SnMoN (Pmc2_1) was studied in r2SCAN+rVV10, where its cell volume per atom equals 15.4 Å^3/atom.

Within r2SCAN+U+rVV10, NiSc2SbO6 (P-1) is found to have a cell volume per atom of 12.4 Å^3/atom.

BiInTe3 (P2_1/m) was studied in r2SCAN+rVV10, where its cell volume per atom equals 39.0 Å^3/atom.

In the lab, TeO3 (R-3c) shows a volume of 11.27 Å³/atom (diffraction). Within r2SCAN, TeO3 (P4_12_12) is found to have a cell volume per atom of 15.0 Å^3/atom.

Within r2SCAN, BaAlO2(O2) (P-3m1) is found to have a cell volume per atom of 11.9 Å^3/atom.

Experiment gives ZrAs (P63/mmc) a volume of 20.16 Å³/atom (diffraction). Within r2SCAN+rVV10, rock-salt ZrAs (no spin) is found to have a cell volume per atom of 20.2 Å^3/atom.

Within r2SCAN, LiHf4B6 (P-6m2) is found to have a cell volume per atom of 12.2 Å^3/atom.

MoPO4 (P-1) was studied in r2SCAN+U, where its cell volume per atom equals 11.5 Å^3/atom.

Within r2SCAN, CaMgO2 (P4/nmm) is found to have a cell volume per atom of 11.8 Å^3/atom.

MgHf3Mo (P4/nmm) was studied in r2SCAN, where its cell volume per atom equals 20.9 Å^3/atom.

YGePo (P2_1/m) (no spin) was studied in r2SCAN, where its cell volume per atom equals 27.1 Å^3/atom.

Within r2SCAN+rVV10, ZrC2O6 (P-1) is found to have a cell volume per atom of 12.7 Å^3/atom.

Within r2SCAN, CaLa2PtO6 (P21/m) (no spin) is found to have a cell volume per atom of 14.7 Å^3/atom.

Ag2AlSn3Ge3 (Pmma) was studied in r2SCAN, where its cell volume per atom equals 24.4 Å^3/atom.

In the lab, LiAlH4 (P21/c) shows a volume of 11.47 Å³/atom (diffraction). LiAlH4 (Pnma) was studied in r2SCAN, where its cell volume per atom equals 9.5 Å^3/atom.

Within r2SCAN+rVV10, Ga3CrTe6 (P2_1/m) is found to have a cell volume per atom of 29.1 Å^3/atom.